Benchmark for CsBO2 (R-3c)

Formation energy: calculated: r2SCAN+rVV10 -2.47 eV/atom; r2SCAN -2.429 eV/atom | expt.: -972 kJ/mol, or -2.519 eV/atom (formation enthalpy, 298 K); -976.8 kJ/mol, or -2.531 eV/atom (formation enthalpy, 298.15 K, solution calorimetry)
Volume: calculated: r2SCAN 18.89 Å³/atom; r2SCAN+rVV10 18.21 Å³/atom | expt.: 18.71 Å³/atom (diffraction)